- trigonal CsYS₂O₈ (P-3m1, no. 164): r2SCAN+D3(BJ)-ATM ΔE_f -2.31 eV/atom
- trigonal Cd₂Sn₄Se₅Te (P3m1, no. 156): MACE-MPA-0 (machine-learned potential) bulk modulus 46 GPa
- tetragonal AgBO₂ (I-42d, no. 122): MACE-MPA-0 (machine-learned potential) G_H 75.42 GPa, isotropic Young's modulus in the Voigt–Reuss–Hill (VRH) scheme 198.2 GPa, C11 298.2 GPa, C12 119.8 GPa, C13 135.3 GPa, C33 228.9 GPa
- tetragonal Ta₂NbNi (P4/mmm, no. 123): HSE06 (remark: without LO-TO splitting) top zone-centre optical mode 238 1/cm
- tetragonal BaLa₂Au (P4mm, no. 99): AM05 cell volume per atom 34.0 Å³/atom
- Ga3AlP2N2 (Amm2): PBEsol ΔE_f -0.38 eV/atom
- CaHfGa (P4/nmm): PET-MAD-S 1.6 (machine-learned potential) G_H 30.51 GPa, isotropic Young's modulus in the Voigt–Reuss–Hill (VRH) scheme 77.11 GPa, C11 94.52 GPa, C12 33.13 GPa, C13 39.77 GPa, C33 75.87 GPa
- rhombohedral Ga₄C₃ (R-3m, no. 166), +1.6% equibiaxial strain in (0001), other strain components zero: PBEsol computed smallest direct gap 1.022 eV
- hexagonal YPt₆B₂ (P6/mmm, no. 191), constrained to the CaPt₆B₂ lattice: HSE06 computed VBM–CBM gap 0.00 eV
- Ca6SeTe2S3 (C2): HSE06 ω_max(Γ) of the simulation cell 260.8 1/cm, enthalpy of mixing ΔH_mix from the C2/m end members Ca₆SeTe₅ and Ca₆SeS₅ 47.38 meV atom⁻¹
- orthorhombic TaNb₂Mn (Immm, no. 71): HSE06 (remark: without LO-TO splitting) top zone-centre optical mode 282 1/cm
- rhombohedral LaLu₄AgS₈ (R3m, no. 160): PET-OMat-S (machine-learned potential) bulk modulus 59 GPa
- monoclinic ScInAl₂N₄ (C2/m, no. 12), ε_biax = +0.8% in the (100) plane: PBEsol lowest q = 0 optical phonon frequency ν_opt (minus sign if imaginary) 161.1 1/cm, directionally averaged lattice thermal conductivity κ_L at 300 K 11.09 W/m-K, lattice thermal conductivity (κ_xx + κ_yy + κ_zz)/3 at 300 K with one isotope per element 11.09 W/m-K
- Pb2MnO2Cl2 (I4/mmm): rVV10 cell volume per atom 19.4 Å³/atom
- Rb2TlPO4 (Imm2), on the lattice of K2TlPO4: r2SCAN average nearest-neighbor distance 1.938 Å, mean bond length between the Rb site and its 7 nearest neighbours 2.884 Å
- Li3Zn (P-6m2): PBEsol D(E) averaged from about 0.2 eV below to about 0.2 eV above E_F 0.379 states/eV per atom, average Fermi velocity 8.150 10⁵ m/s, unscreened plasma energy averaged over polarisation directions 6.984 eV, basal-plane Drude plasma energy ħω_p 7.335 eV, c-axis Drude plasma frequency 6.224 eV, direction-averaged resistivity scaling figure of merit (ρ_0λ) 9.449 10⁻¹⁶ Ω m²
- IrGe2 (I4/mcm): HSE06 computed VBM–CBM gap 0.00 eV
- orthorhombic Ti₃Zr (Pmm2, no. 25): r2SCAN ΔE_f 0.05 eV/atom
- tetragonal MgZrZn (P4/nmm, no. 129): HISS+SOC cell volume per atom 19.9 Å³/atom
- trigonal Al₃NPAs (P3m1, no. 156), ε_biax = +0.5% in the (11-20) plane: r2SCAN cell volume per atom 17.7 Å³/atom
- tetragonal CuHg₂GaS₄ (I-42m, no. 121): HSEsol reciprocal of the direction-averaged inverse hole effective mass 0.272 mₑ
- orthorhombic Ti₂GaGe₃ (Amm2, no. 38), +2.4% equibiaxial strain in (001), other strain components zero: PET-OMAD-S (machine-learned potential) strain energy 16.22 meV atom⁻¹, half-trace of the in-plane stress tensor (compression negative) 6.529 GPa
- rhombohedral Fe₂Ni₂Al (R-3m, no. 166): HISS D(E) averaged from about 0.2 eV below to about 0.2 eV above E_F 0.323 states/eV per atom, spin polarization near the Fermi level -23.56 %, maximum site-projected spin moment 3.246 Bohr magnetons
- trigonal AlB₃P₂As₂ (P3m1, no. 156), ε_biax = +1% in the (0001) plane: HSE06 cell volume per atom 14.8 Å³/atom
- tetragonal LiBiOSe (P4/nmm, no. 129): HSE06 computed VBM–CBM gap 1.91 eV
- orthorhombic ScNiC₂ (Amm2, no. 38), constrained to the LaNiC₂ lattice: HSE06 computed VBM–CBM gap 0.00 eV
- PrNiO3 (R-3c): PBEsol ΔE_f -2.26 eV/atom
- hexagonal MgZnO₂ (P-6m2, no. 187), +1.6% axial strain in the [1-100] direction: HSE06 computed VBM–CBM gap 2.92 eV [observed: MgZnO2 (alloy, P63mc): band gap = 4.5 eV (film)]
- Cs3RbTe2 (P-4m2): PBEsol C13 8.13 GPa, C33 18.55 GPa, C44 4.03 GPa, Poisson's ratio (Hill) 0.329, longitudinal acoustic velocity (polycrystalline average) 2.175 km/s, transverse sound velocity v_t of the polycrystalline aggregate 1.098 km/s
- CaPbHf2O6 (Imm2), +3% biaxial strain in the (100) plane, other dimensions held: PBEsol (remark: doubtful: two programs disagree under PBEsol) strain energy 28.03 meV atom⁻¹
- SnGe3S2Se6 (Pm): r2SCAN+D3(BJ) cell volume per atom 23.0 Å³/atom
- rhombohedral BaRh₂Ga (R-3m, no. 166): HSE06 D(E) averaged from about 0.2 eV below to about 0.2 eV above E_F 0.452 states/eV per atom, average Fermi velocity 5.403 10⁵ m/s